## monoclinic Zn$_2$Sn$_2$PSb$_3$ in No. 5, substitutional Cu impurity at the Zn site, substituted fraction x = 1/8
HSE06 hybrid DFT results
remark: doubtful: it includes the strain energy of another functional's geometry
energy of substitution: 0.83 eV

## cubic K$_2$SiF$_6$
BLYP results
cell volume per atom: 16.1 A^3/atom
experiment: volume 14.47 Å³/atom (diffraction)

## hexagonal Co$_2$Al$_5$ in No. 194, substitutional Sn impurity at the Al site (next to 10 Al and 3 Co), substituted fraction x = 1/20
HSE06 hybrid DFT results
density of electronic states g(E) within roughly 0.4 eV on either side of the Fermi level: 0.190 states/eV per atom

## rhombohedral Sc$_4$RhInGa$_2$(11$\bar{2}$0) in No. 166, slab thickness = 9.5 Å
DFT (PBEsol) results
surface energy: 1.20 J/m^2

## trigonal HfTi$_3$C$_2$ in No. 164
r2SCAN meta-GGA results
remark: doubtful: it includes the strain energy of another functional's geometry
formation energy from the elements: -0.74 eV/atom

## hexagonal TiCoSi in No. 189, substitutional Cu impurity at the Si site (next to 6 Co and 3 Ti), substituted fraction x = 1/9
r2SCAN meta-GGA results
density of electronic states g(E) within roughly 0.4 eV on either side of the Fermi level: 0.661 states/eV per atom

## Cu2TeBr6 in R-3, sheet, 2 layers
r2SCAN+D3(BJ) results
conduction-band effective mass: 0.44 mₑ

## monoclinic Ga$_2$AlB$_2$P$_5$ in No. 8, substitutional S impurity at the P site (site 5 of 5), 6.67% S substitution
r2SCAN meta-GGA results
a-axis lattice constant: 11.94 Å
lattice constant b: 3.651 Å
cell length c: 8.792 Å
average distance from the dopant site to its 3 nearest neighbors: 2.121 Å
change in cell volume per atom: 1.189 %